First-principles data

formula & symmetry & case & functional & remark & result & experiment \\
\hline
4H-carborundum & No. 186 & 6 GPa & PBE+D4 & - & average volume per atom 10.0 Å³/atom & SiC (R3m) at ambient pressure: volume = 10.34 Å³/atom (diffraction) \\
hexagonal boron nitride & - & -1.6% axial strain in the [1$\bar{1}$00] direction & SCAN & - & effective mass of electrons 0.53 m₀ & - \\
cubic ordered GaSb$_{0.25}$As$_{0.75}$ & No. 215 & - & DFT-PBEsol & doubtful & ν$_H$ 0.249 & - \\
ZrS2 & Fm-3m & - & DFT-PBE & doubtful & N(E) within ~0.2 eV of E$_F$ 0.167 states/eV per atom & - \\
monoclinic ordered CuInSe$_{1.5}$S$_{0.5}$ & No. 5 & +0.8% axial strain in the [010] direction & DFT-PBE & - & unit-cell parameter a 12.96 Å; b lattice parameter 5.831 Å; unit-cell parameter c 5.772 Å; mass density 5.317 g/cm³; avg. NN distance r$_{NN}$ 2.417 Å; minimum distance from Cu to its nearest neighbors 2.291 Å & - \\
wurtzite cadmium(II) selenide & No. 186 & biaxially strained by +1.5% in the (0001) plane, cell otherwise fixed & vdW-DF-C09 & without LO-TO splitting & highest phonon wavenumber at q = 0 (without LO–TO splitting) 184 1/cm & - \\
HgZnSTe & P-4m2 & - & DFT-PBE & - & isotropic shear modulus μ (Hill approximation) 14.29 GPa; Young's modulus (Voigt–Reuss–Hill average) 38.88 GPa; elastic constant C$_{11}$ 76.66 GPa; elastic constant C$_{12}$ 23.70 GPa; elastic constant C$_{13}$ 38.73 GPa; elastic constant C$_{33}$ 62.77 GPa & - \\
tetragonal ordered CoGe$_{0.4}$Si$_{0.6}$ & No. 123 & 2 GPa & DFT-r2SCAN & - & total magnetic moment per atom 0.39 Bohr magnetons per atom & - \\